crystal, symmetry, system, method, remark, result, expt.
zinc oxide (ZnO), F-43m, -, DFT (PBE), -, density ρ 5.488 g cm⁻³; mean NN distance 2.000 Å; unit-cell parameter a 4.618 Å; average nearest-neighbor distance at the 4-coordinate O site 2.000 Å, a = 4.463 Å (zinc blende); ZnO (P63mc): density = 5.61 g/cm³ (bulk)
intermetallic Al3Sn, C2/m, -, DFT (PBEsol), -, density ρ 4.293 g cm⁻³; mean NN distance 2.859 Å; unit-cell parameter a 5.201 Å; lattice constant b 3.123 Å; length of lattice vector c 9.796 Å; β (conventional cell) 103.9 degrees, -
barium aluminum zirconium oxide (BaAl2ZrO6), R32, -, DFT (PBE), -, density ρ 5.651 g cm⁻³; mean NN distance 2.011 Å; unit-cell parameter a 5.388 Å; length of lattice vector c 13.27 Å; average nearest-neighbor distance at the 3-coordinate Ba site 2.505 Å, -
marcasite-type RuAs2, Pnnm, -, DFT (PBEsol), -, density ρ 8.380 g cm⁻³; mean NN distance 2.434 Å; unit-cell parameter a 5.431 Å; lattice constant b 6.171 Å; length of lattice vector c 2.967 Å; average nearest-neighbor distance at the 6-coordinate As site 2.634 Å, "density = 8.25 g/cm³ (marcasite, from X-ray cell), a = 5.41, b = 6.17 Å (on the paper's own axes)"
cesium rubidium tin chloride (CsRbSnCl6), F-43m, -, DFT (PBE), -, density ρ 3.078 g cm⁻³; mean NN distance 2.758 Å; unit-cell parameter a 10.59 Å; average nearest-neighbor distance at the 6-coordinate Sn site 2.475 Å, -
titanium niobium oxide (TiNbO4), Cmmm, -, DFT (PBEsol), -, density ρ 5.144 g cm⁻³; mean NN distance 1.982 Å; unit-cell parameter a 6.620 Å; lattice constant b 6.755 Å; length of lattice vector c 2.956 Å; average nearest-neighbor distance at the 6-coordinate Ti site 1.976 Å, -
InTe, C2/m, -, PBE+D3(BJ), -, density ρ 6.592 g cm⁻³; mean NN distance 2.880 Å; unit-cell parameter a 12.38 Å; lattice constant b 4.455 Å; length of lattice vector c 4.718 Å; β (conventional cell) 110.1 degrees, "InTe (tetragonal, I4/mcm): density = 6.29 g/cm³"
cubic SrSnO3, -, -, DFT (PBEsol), -, density ρ 6.292 g cm⁻³; mean NN distance 2.200 Å; unit-cell parameter a 4.064 Å; average nearest-neighbor distance at the 6-coordinate Sn site 2.032 Å, "SrSnO3 (perovskite, Pnma): density = 6.434 g/cm³ (from unit-cell volume)"
ordered Ga0.875Al0.125P, P-4m2, -, DFT (PBEsol), -, density ρ 3.927 g cm⁻³; mean NN distance 2.357 Å; unit-cell parameter a 3.852 Å; length of lattice vector c 21.74 Å; average nearest-neighbor distance at the 4-coordinate P site 2.357 Å, -
intermetallic HfPdPb, Cmcm, at 10 GPa, DFT (PBE), -, density ρ 14.45 g cm⁻³; mean NN distance 2.795 Å; average nearest-neighbor distance at the 9-coordinate Pb site 2.935 Å, -
wurtzite AlN, P63mc, -, DFT (PBEsol), -, density ρ 3.255 g cm⁻³; mean NN distance 1.891 Å; unit-cell parameter a 3.113 Å; length of lattice vector c 4.983 Å; average nearest-neighbor distance at the 4-coordinate Al site 1.894 Å, "density = 3.25 g/cm³ (hexagonal, 293 K), a = 3.112, c = 4.982 Å (300 K)"
potassium rhenium iodide (K2ReI6), Fm-3m, -, DFT (PBE), not the ground state, density ρ 4.470 g cm⁻³; mean NN distance 3.038 Å; unit-cell parameter a 11.51 Å; mean distance between the I site and its first-shell neighbors 2.742 Å, -
Mg4SnGeSi2N8, P1, -, DFT (PBEsol), -, density ρ 4.052 g cm⁻³; mean NN distance 1.869 Å; unit-cell parameter a 5.156 Å; lattice constant b 5.473 Å; length of lattice vector c 6.634 Å; average nearest-neighbor distance at the 4-coordinate Mg site 2.098 Å, -
C5SiN8, R-3m, -, DFT (PBEsol), -, density ρ 3.524 g cm⁻³; mean NN distance 1.446 Å; unit-cell parameter a 4.813 Å; length of lattice vector c 14.11 Å; mean distance between the C site and its first-shell neighbors 1.705 Å, -
intermetallic NiTa2, Fm-3m, -0.8% uniaxial strain along [001], DFT (PBEsol), -, density ρ 13.73 g cm⁻³; mean NN distance 2.547 Å; shortest bond length from Ta to its first coordination sphere 2.547 Å; first-shell Ta bond distance (max.) 2.547 Å; avg. transverse strain ε_T 0.295 %, -
ordered NbS1.75Se0.25, Cm, -, PBE+D3(BJ), -, density ρ 4.903 g cm⁻³; mean NN distance 2.472 Å; unit-cell parameter a 24.60 Å; lattice constant b 3.318 Å; length of lattice vector c 5.747 Å; β (conventional cell) 102.9 degrees, -